DFT results

r2SCAN gives La6BiSb3Te2 (P-1, no. 2) an a-axis length of 4.634 Å, a b lattice parameter of 9.281 Å and a c of 10.37 Å.

PET-OMat-S (machine-learned potential) gives Cd2HgSSe2 (P3m1, no. 156) a C44 of 13.29 GPa, an isotropic Poisson ratio (VRH) of 0.348, a polycrystalline longitudinal elastic wave velocity v_l of 3.344 km s⁻¹, a polycrystalline transverse sound velocity of 1.613 km s⁻¹ and a Debye temperature from elastic wave velocities of 175.9 K.

HSE06 predicts that Hf2Zr4CN5 (Pmmm, no. 47) has a DOS near E_F (about ±0.4 eV) of 0.268 states/eV per atom.

r2SCAN gives a B_i× center in ScV2B6 (P6/mmm, no. 191) (27-atom host supercell) a DOS near E_F (about ±0.4 eV) of 0.324 states/eV per atom.

r2SCAN gives Sc4Ga2O (100) (I4/mmm, no. 139) (d_slab = 6.3 Å) an E_surf of 1.45 J/m².

rVV10 gives TaSe2 (R-3m) a DOS near E_F (about ±0.2 eV) of 0.579 states/eV per atom and a mean magnitude of the group velocity on the Fermi surface of 4.681 10⁵ m/s.

PBEsol predicts that a Fe_Ni center (9-fold site) in Mg3TiNi4 (P4/mmm, no. 123) (substitution level 1/16) has a DOS near E_F (about ±0.4 eV) of 0.589 states/eV per atom.

SG4 gives the (001) surface of Ba2InO4 (I4/mmm) (13.2 Å film) (remark: doubtful: it includes the strain energy of another functional's geometry) an E_surf of 0.51 J/m².

r²SCAN+SOC predicts that CaPdAs2 (P21/m) has a DOS near E_F (about ±0.4 eV) of 0.330 states/eV per atom.

mTASK gives the (001) surface of YBiO4 (P2/c) (10.9 Å film) an E_vac − E_CBM of 5.26 eV.

r2SCAN gives a C_N center (site 2 of 2) in Ga3N2P (P31m, no. 157) (substitution level 1/12) a calculated HOMO-LUMO energy gap ΔE_HL of 0.000 eV.

SevenNet-0 (machine-learned potential) predicts that Co10NiCu (P3m1) has a Voigt–Reuss–Hill shear modulus of 58.24 GPa, an E_VRH of 154.5 GPa, a C11 of 249.3 GPa, a C12 of 132.9 GPa, a C13 of 74.54 GPa and a C33 of 274.3 GPa.

PBEsol predicts that BaSr2LaRuZnO8 (Amm2, no. 38) (remark: doubtful: the cell and its end members may not have kept one structure) has a mixing enthalpy with respect to Amm2 Sr3LaRuZnO8 and Amm2 Ba3LaRuZnO8 of 4.090 meV per atom.

When Li2ZnSnSe4 (Pc) is measured, a = 6.685, b = 7.03 Å (single crystal, 296 K, single-crystal X-ray diffraction, on the paper's own axes). HSE06 gives wurtz-kesterite Li2ZnSnSe4 an a-axis length of 6.738 Å, a b lattice parameter of 7.084 Å and a c of 10.75 Å.

LDA predicts that Cs2TiClBr5 (100) (I4mm, no. 107) (d_slab = 11.2 Å) has a calculated direct band gap of 1.358 eV.

PET-OMAD-S+D3(BJ) (machine-learned potential) predicts that BiSbSe2Te (R3m, no. 160) has a volume of 27.2 Å3/atom.